Within PBE, NiO (space group P42/mmc) (ε_[100] = +2%, uniaxial) (remark: without LO-TO splitting) is found to have a highest-frequency Γ mode without LO–TO splitting of 645 cm-1. When unstrained NiO (R-3m) is measured, the highest zone-centre phonon is 398.6 cm⁻¹ (295 K, infrared reflectivity).
ordered Mg0.5Zn0.5Lu2Pd (space group R-3m) (-1.2% biaxial strain parallel to (0001)) was studied in PBE, where its volume equals 21 Å³ per atom.
Within revPBE, beta-CuCl (remark: without LO-TO splitting) is found to have a highest-frequency Γ mode without LO–TO splitting of 220 cm-1. Experimentally, CuCl (F-43m) has a highest zone-centre phonon of 173 cm⁻¹ (single crystal, 80 K, Raman).
Within PBEsol, Ti4C3N (space group R-3m) (-2.25% biaxial strain parallel to (0001)) is found to have an electronic DOS in a window of about ±0.2 eV centered on the Fermi energy of 0.229 states/eV per atom.